compound, space group, case, theory, remark, result, experiment
TeMoO6, P4/n, same cell size and shape as WMoO6, r2SCAN, -, highest phonon frequency at q = 0 for the cell used in the calculation 956.7 cm⁻¹, -
Sr2HfSnO6, P4/mbm, -, MACE-MPA-0 (machine-learned potential), -, highest phonon frequency at q = 0 for the cell used in the calculation 778.4 cm⁻¹; energy per atom referenced to the I4/m atomic arrangement 10.55 meV per atom, -
O3-sodium cobalt oxide, R-3m, -, PBE, -, highest phonon frequency at q = 0 for the cell used in the calculation 557.5 cm⁻¹, -
magnesium oxide, -, -, PET-OMat-S (machine-learned potential), -, highest phonon frequency at q = 0 for the cell used in the calculation 550.6 cm⁻¹, -
TiFeO3, R3m, -, PET-OMat-S (machine-learned potential), -, highest phonon frequency at q = 0 for the cell used in the calculation 844.6 cm⁻¹, -
iron, I4/mmm, "uniaxial strain ∥ [001]: +2.4%, transverse dimensions constant", MACE-MPA-0 (machine-learned potential), -, highest phonon frequency at q = 0 for the cell used in the calculation 110.8 cm⁻¹, -
LaBiAl2O6, P4/nbm, -, SevenNet-l3i5+D3(BJ) (machine-learned potential), -, highest phonon frequency at q = 0 for the cell used in the calculation 750.0 cm⁻¹; energy per atom referenced to the I-42m atomic arrangement -2.039 meV per atom, -
MgCl2, C2/m, on the lattice of CoCl2, r2SCAN+rVV10, -, highest phonon frequency at q = 0 for the cell used in the calculation 383.6 cm⁻¹, -
Sb, -, sheet, PBEsol, -, highest phonon frequency at q = 0 for the cell used in the calculation 172.7 cm⁻¹, -
Sc2GaAl2Sb5, Cm, "Cm configuration, 50% heteroatomic pairs", PET-OMat-S+D3(BJ) (machine-learned potential), -, highest phonon frequency at q = 0 for the cell used in the calculation 316.2 cm⁻¹; energy per atom referenced to the Imm2 atomic arrangement 2.302 meV per atom, -
Pb2ScTaS6, Pmna, -, PET-OMAD-S (machine-learned potential), -, highest phonon frequency at q = 0 for the cell used in the calculation 417.1 cm⁻¹; energy per atom referenced to the C2/m atomic arrangement 16.00 meV per atom, -
rock-salt tin selenide, Fm-3m, -, LDA, -, highest phonon frequency at q = 0 for the cell used in the calculation 94.78 cm⁻¹, -
KTlTeCl6, P42/mmc, -, PET-OMat-S (machine-learned potential), -, highest phonon frequency at q = 0 for the cell used in the calculation 283.2 cm⁻¹; energy per atom referenced to the F-43m atomic arrangement 0.262 meV per atom, -
MgFeO2, Pmmm, -, PET-OMat-S (machine-learned potential), doubtful: this method may have relaxed the cell to another structure than the given one, highest phonon frequency at q = 0 for the cell used in the calculation 524.9 cm⁻¹, -
Ag2InGaTe4, Ama2, -, SevenNet-l3i5 (machine-learned potential), -, highest phonon frequency at q = 0 for the cell used in the calculation 187.9 cm⁻¹; energy per atom referenced to the I-4 atomic arrangement 36.29 meV per atom, -
cuprous chromite, C2/m, -, r2SCAN, -, highest phonon frequency at q = 0 for the cell used in the calculation 700.2 cm⁻¹; maximum local spin moment 2.408 μB, "CuCrO2 (R-3m): ordered moment = 2.8 μB (for Cr, give or take 0.2, the largest moment of an elliptical helix, at 5 K, by neutron diffraction, on a single crystal)"
WTeO6, P4cc, -, PET-MAD-S 1.6 (machine-learned potential), -, highest phonon frequency at q = 0 for the cell used in the calculation 1052 cm⁻¹, -
tin monosulfide, Imm2, "+2.4% biaxial strain parallel to (010), zero out-of-plane strain", rev-vdW-DF2, -, highest phonon frequency at q = 0 for the cell used in the calculation 125.6 cm⁻¹; strain energy 8.676 meV per atom; mean in-plane normal stress in the tension-positive convention 2.147 GPa, -
lead sulfide, Pnma, same cell size and shape as SnS, r2SCAN+rVV10, -, highest phonon frequency at q = 0 for the cell used in the calculation 285.0 cm⁻¹, -
MnFe2Al, I4/mmm, +0.75% biaxial strain in the (100) plane, PBEsol, -, highest phonon frequency at q = 0 for the cell used in the calculation 401.6 cm⁻¹; maximum local spin moment 2.102 μB; strain energy 1.897 meV per atom; mean in-plane normal stress in the tension-positive convention 3.613 GPa, -
In4P2AsSb, C2, -, GFN1-xTB (tight binding), -, highest phonon frequency at q = 0 for the cell used in the calculation 335.4 cm⁻¹; energy per atom referenced to the Pmm2 atomic arrangement -8.215 meV per atom, -
rock-salt zinc oxide, Fm-3m, -, PBEsol+U, -, highest phonon frequency at q = 0 for the cell used in the calculation 515.7 cm⁻¹, -
B2 silver chloride, -, -, PBEsol, -, highest phonon frequency at q = 0 for the cell used in the calculation 76.54 cm⁻¹; energy relative to the rock-salt phase 120.3 meV per atom, -
TlVO3, R3m, -, PET-OMat-S (machine-learned potential), -, highest phonon frequency at q = 0 for the cell used in the calculation 824.2 cm⁻¹, -
α-iron(III) fluoride, -, -1.5% (0001) biaxial strain, PBE, -, highest phonon frequency at q = 0 for the cell used in the calculation 561.5 cm⁻¹; maximum local spin moment 3.816 μB; strain energy 0.531 meV per atom; mean in-plane normal stress in the tension-positive convention -0.393 GPa, "unstrained FeF3 (rhombohedral, R-3c): ordered moment = 4.45 μB (for Fe, neutron diffraction)"
SrPbHf2O6, P4_2/mcm, -, MACE-MPA-0 (machine-learned potential), -, highest phonon frequency at q = 0 for the cell used in the calculation 775.3 cm⁻¹; energy per atom referenced to the I-42m atomic arrangement 6.271 meV per atom, -